First-principles data

1. La1 N1 O2 Zr1 (space group No. 51), P = 10 GPa: revPBE calculated band gap 1.43 eV; vs observed: La1 N1 O2 Zr1 (Pnma) at ambient pressure: band gap 2.8 eV
2. HfZrN2 (space group C2/m): PET-OMat-S (machine-learned potential) volume 11.9 Å³/atom
3. Nb3MoRu5Co3 intermetallic (space group No. 25), -1% uniaxial deformation along [001]: revTPSS volume 13.8 Å³/atom
4. AgCuNiSn (space group F-43m): PBE density of states within about 0.2 eV of the Fermi level 0.417 states/eV per atom, mean Fermi velocity 8.007 10⁵ m/s
5. Al1 B2 N3 (space group No. 42), P = 0.5 GPa: rev-vdW-DF2 lattice constant a 2.678 Å, lattice constant b 6.650 Å, lattice constant c 14.33 Å, density 2.359 g/cm³, mean distance to the nearest neighbour 1.496 Å, shortest distance from B to its first shell of neighbours 1.429 Å
6. chromium disilicide (space group No. 181): PW91 bulk modulus 185 GPa; vs observed: bulk modulus 172 GPa (single crystal)
7. ordered In0.5Ga0.5As0.5Sb0.5 (space group No. 25): PBE+D3 volume 29.1 Å³/atom
8. As1 Ga2 In1 P2 (space group No. 44): PBE (remark: doubtful: it includes the strain energy of another functional's geometry) formation energy -0.30 eV/atom